LaO2SeTi in P4/mmm
functional: SCAN
mean density of states in a window of roughly ±0.2 eV centred on EF: 0.368 states/eV per atom

CoErGe in Pnma
functional: DFT (PBE)
V/N: 17 A^3/atom

Sc2InGaO6 in P-3m1, +2% biaxial strain in the (0001) plane, other dimensions held
functional: DFT-LDA
computed energy band gap: 2.0 eV

KLaRu2Se6 in P4/mmm
functional: DFT (PBE)
remark: doubtful
magnetization M: 0.2 μB per atom

InN2P in P3m1
functional: MACE-MPA-0 (machine-learned potential)
formation enthalpy: 0.3 eV per atom

Cr2AlNbTe6 in R3
functional: DFT (PBE)
magnetization M: 0.4 μB per atom

NbRu3Si3Zr2 in Amm2, -3% uniaxial strain along [010]
functional: DFT (PBEsol)
maximum distance from Zr to its first-shell neighbors: 3.067 angstrom
avg. transverse strain εT: 1.058 %

InNaO in P4/mmm, -1.5% biaxial strain in the (001) plane
functional: revTPSS
computed energy band gap: 0.0 eV

F3PY2 in Cmmm
functional: GW (G0W0@PBE)
computed energy band gap: 2.5 eV

ordered Cd0.5Zn0.5S in P3m1, +1% biaxial strain in the (0001) plane, other dimensions held
functional: DFT (PBEsol)
average distance from each atom to its closest neighbor: 2.401 angstrom
shortest S nearest-neighbour distance: 2.325 angstrom
maximum distance from S to its first-shell neighbors: 2.528 angstrom

Al2LaLuO6 in Pmma, Pmma order with 67% unlike pairs
functional: DFT (PBE)
remark: doubtful
directionally averaged hole effective mass (harmonic mean): 1.465 mₑ

spinel CdAl2O4 in Fd-3m
functional: CHGNet 0.3.0 (machine-learned potential)
modulus of rigidity (Hill average): 54.16 GPa
Young's modulus (Voigt–Reuss–Hill average): 146.9 GPa
elastic stiffness coefficient c11: 207.3 GPa
elastic stiffness coefficient c12: 152.2 GPa
elastic stiffness coefficient c44: 84.95 GPa
Poisson's ratio (Hill): 0.356

AgF3Rb in Pm-3m, +1% uniaxial strain along [111], other dimensions held
functional: DFT (r2SCAN)
remark: without LO-TO splitting
ω_max(Γ): 431 1/cm
experiment: unstrained AgF3Rb (tetragonal distorted perovskite, I4/mcm): highest zone-centre phonon 477 cm⁻¹ (powder, 300 K, Raman)

Bi2SbScSe2Te4, 2D sheet, +3% biaxial strain in its plane
functional: DFT (PBE)
directionally averaged hole effective mass (harmonic mean): 0.987 mₑ
strain energy: 11.59 meV atom⁻¹
avg. in-plane σ2D (tension > 0): 1.871 N/m

SbPbPO6 in P312
functional: DFT (PBE)
lowest optical phonon frequency at Γ (imaginary shown as negative): 76.55 1/cm

AuGaSn in I4mm
functional: PET-OMat-S (machine-learned potential)
elastic stiffness coefficient c11: 63.09 GPa
elastic stiffness coefficient c12: 53.25 GPa
elastic stiffness coefficient c13: 56.14 GPa
elastic stiffness coefficient c33: 78.92 GPa
elastic stiffness coefficient c44: -1.04 GPa

TaNbO5 in Cmcm, at 2 GPa
functional: HSE06@PBE
computed energy band gap: 3.2 eV

Cl2NiO2Sn, 2D sheet, +1.5% uniaxial strain along a shortest lattice vector, other dimensions held
functional: rSCAN
largest atomic spin magnetic moment: 1.609 Bohr magnetons

BGaInSb3 in Cm, -1% uniaxial strain along [010]
functional: DFT (PBE)
V/N: 27 A^3/atom

GaN3ScY in P3m1, +2% uniaxial strain along [11-20]
functional: DFT (PBEsol)
V/N: 12 A^3/atom

Ag2AuIr in Pmm2
functional: DFT-LDA
computed energy band gap: 0.0 eV

B2Fe3Ni in Cmcm
functional: DFT (r2SCAN)
a-axis lattice constant: 7.109 angstrom
b lattice parameter: 7.265 angstrom
c: 4.186 angstrom
crystal density: 7.615 g/cm3
average distance from each atom to its closest neighbor: 2.137 angstrom
shortest Fe nearest-neighbour distance: 2.167 angstrom

sulphotsumoite (Bi3STe2), -2.4% biaxial strain in the (0001) plane
functional: PBE+D3
strain energy: 8.948 meV atom⁻¹
average of the two in-plane principal stresses (tension taken as positive): -1.883 GPa

AgCo6 in P-3m1
functional: PET-OMat-S (machine-learned potential)
lowest optical phonon frequency at Γ (imaginary shown as negative): 25.85 1/cm